Calculated properties

| crystal | space group | functional | remark | result | lab value |
|---|---|---|---|---|---|
| Hg3AsS4Cl | P63mc, #186 | vdW-DF2 | - | a-axis length 7.857 Å; c 9.410 Å | a = 7.451, c = 9.003 Å (hexagonal) |
| rock salt LaS | - | BEEF-vdW | - | a-axis length 5.908 Å | a = 5.85 Å |
| intermetallic Sc5Ga3 | P63/mcm, #193 | DFT-LDA | - | a-axis length 7.916 Å; c 5.776 Å | a = 8.067, c = 6.036 Å (Si3Mn5 type) |
| A15 V3Ir | - | MS2 | - | a-axis length 4.741 Å | a = 4.788 Å (A15) |
| RbPb2Br5 | I4/mcm | r²SCAN | - | a-axis length 8.480 Å; c 14.847 Å | a = 8.445, c = 14.593 Å (tetragonal (NH4)Pb2Br5 type, 300 K, synchrotron X-ray powder diffraction) |
| cesium manganese bromide (CsMnBr3) | P63/mmc, #194 | HSE | - | a-axis length 7.804 Å; c 6.561 Å | a = 7.618 Å (CsNiCl3 type) |
| (NH4)6Sb4(SO4)3F12 | P3 | GGA-PBE | it relaxed far from the starting structure | a-axis length 17.645 Å; c 7.676 Å | a = 16.993, c = 7.514 Å (trigonal, single crystal, 153 K, X-ray diffraction) |
| sillenite Bi12GeO20 | - | RPBE | - | a-axis length 10.511 Å | a = 10.146 Å (single crystal) |
| orthorhombic LaFeO3 | - | PBE+D3 | - | a-axis length 5.605 Å; lattice constant b 7.842 Å; c 5.529 Å | a = 5.56, b = 7.85, c = 5.56 Å (orthorhombic perovskite, 300 K, Pnma setting, neutron powder diffraction, on the paper's own axes) |
| Eu2O2(SO4) | C2/c, #15 | GGA-PBE | - | a-axis length 13.806 Å; lattice constant b 4.256 Å; c 8.276 Å; lattice parameter β 107.88 degrees | - |
| Sn2P2Se6 | P21/c, #14 | r²SCAN | it relaxed far from the starting structure | a-axis length 6.903 Å; lattice constant b 7.836 Å; c 12.058 Å; lattice parameter β 124.13 degrees | a = 6.808, b = 7.682, c = 11.667 Å (single crystal, 293 K, single-crystal X-ray diffraction, on the paper's own axes) |
| barium mercury sulfide (BaHgS2) | Pmc21, #26 | BLYP | - | a-axis length 4.361 Å; lattice constant b 14.977 Å; c 7.610 Å | a = 4.217, b = 14.409, c = 7.335 Å (296 K, diffraction, on the paper's own axes) |
| double perovskite Ba2NiWO6 | - | BEEF-vdW | - | a-axis length 8.172 Å | a = 8.066 Å (experimental value quoted from Iwakura et al.) |
| Be3Al2Si6O18 | P6/mcc, #192 | revPBE | - | a-axis length 9.356 Å; c 9.314 Å | a = 9.215, c = 9.192 Å (beryl) |
| Pb3BiV3O12 | Cc | BEEF-vdW | - | a-axis length 11.060 Å; lattice constant b 15.653 Å; c 9.556 Å; lattice parameter β 125.32 degrees | - |
| intermetallic Sc5Pb3 | P63/mcm, #193 | revTPSS | - | a-axis length 8.487 Å; c 6.122 Å | a = 8.467, c = 6.158 Å (diffraction) |
| gamma-CsPbI3 | Pnma | MS2 | - | a-axis length 9.000 Å; lattice constant b 12.518 Å; c 8.565 Å | a = 8.864, b = 12.484, c = 8.578 Å (295 K, diffraction, on the paper's own axes) |
| Sr(N3)2 | Fddd, #70 | r²SCAN+D3 | - | a-axis length 6.098 Å; lattice constant b 11.546 Å; c 11.681 Å | a = 6.12, b = 11.546, c = 11.826 Å (single crystal, single-crystal X-ray diffraction, on the paper's own axes) |
| KY(TeO3)2 | Pnma | BEEF-vdW | - | a-axis length 13.920 Å; lattice constant b 6.086 Å; c 8.927 Å | a = 13.563, b = 5.991, c = 8.56 Å (298 K, diffraction, on the paper's own axes) |
| LuNiC2 | Amm2 | BLYP | - | a-axis length 3.554 Å; lattice constant b 4.523 Å; c 6.047 Å | a = 3.451, b = 4.479, c = 5.986 Å (single crystal, 298 K, single-crystal XRD, on the paper's own axes) |
| intermetallic YGa2 | P6/mmm, #191 | r²SCANh | - | a-axis length 4.168 Å; c 4.151 Å | a = 4.211, c = 4.112 Å (diffraction) |
| bismite (Bi2O3) | - | GGA-PBEsol | - | a-axis length 5.853 Å; lattice constant b 8.098 Å; c 7.424 Å; lattice parameter β 112.39 degrees | a = 5.849, b = 8.166, c = 7.51 Å (monoclinic alpha, P21/c setting, on the paper's own axes) |
| orthorhombic perovskite AgNbO3 | Pbcm, #57 | GGA-PBE | - | a-axis length 5.646 Å; lattice constant b 5.713 Å; c 15.653 Å | a = 5.547, b = 5.604, c = 15.642 Å (polycrystal, 295 K, on the paper's own axes) |
| intermetallic AuIn2 | Fm-3m, #225 | HSE06+D3 | - | a-axis length 6.453 Å | a = 6.502 Å (fluorite) |
| fluorite-type SrCl2 | - | HSE | - | a-axis length 7.010 Å | a = 6.99 Å (CaF2 type) |
| cubic KTaO3 | - | DFT-LDA | - | a-axis length 3.952 Å | a = 3.989 Å (perovskite, cubic, 298 K) |
| ZnMn2O4 | I41/amd | BEEF-vdW | - | a-axis length 5.760 Å; c 9.566 Å | a = 5.72, c = 9.225 Å (tetragonal distorted spinel) |
| ZrSe3 | P21/m | rev-vdW-DF2 | - | a-axis length 5.421 Å; lattice constant b 3.750 Å; c 9.464 Å; lattice parameter β 97.38 degrees | a = 5.411, b = 3.749, c = 9.44 Å (on the paper's own axes) |
| Mg3Al2Si3O12 | Ia-3d | GGA-PBE | - | a-axis length 11.571 Å | a = 11.459 Å (pyrope, synthetic end member) |
| LiNO3 | R-3c, #167 | revPBE+D3 | - | a-axis length 4.729 Å; c 15.214 Å | a = 4.68, c = 15.23 Å (G0_1 type) |
| α-Sr3(PO4)2 | - | optB86b-vdW | - | a-axis length 5.389 Å; c 19.831 Å | a = 5.39 Å (single crystal, single-crystal diffraction) |
| aragonite-type SrCO3 | - | GGA-PBEsol | - | a-axis length 5.965 Å; lattice constant b 5.091 Å; c 8.395 Å | a = 5.997, b = 5.09, c = 8.358 Å (diffraction, on the paper's own axes) |